Calculated properties

At the r2SCAN+D3(BJ) level, TiF2Cl2 (Cmmm, No. 65) shows a volume of 22.5 Å³/atom.
According to SevenNet-l3i5 (machine-learned potential), HfSn3S8 (I-42m, No. 121) has a volume of 22.2 Å³/atom.
According to rVV10, WTaS4 (P-3m1, No. 164) has a volume of 19.3 Å³/atom.
According to PBEsol, TaTi3 (Fm-3m) (remark: doubtful) has a volume of 16.7 Å³/atom.
At the PBE+D3(BJ) level, ordered GaSe0.5S0.5 (P63mc, No. 186) shows a volume of 23.0 Å³/atom.
At the optB88-vdW level, Pt2AgZn (Pmmm) shows a volume of 15.8 Å³/atom.
At the rigid-ion Morse (force field) level, Li8SnO6 (R-3, No. 148) (-1% isotropic strain within the (10-10) plane) shows a volume of 8.8 Å³/atom. In the lab, unstrained Li8SnO6 (R-3) shows a volume of 8.77 Å³/atom (diffraction).
According to MACE-MPA-0 (machine-learned potential), PtAl (P4/mmm, No. 123) has a volume of 14.7 Å³/atom.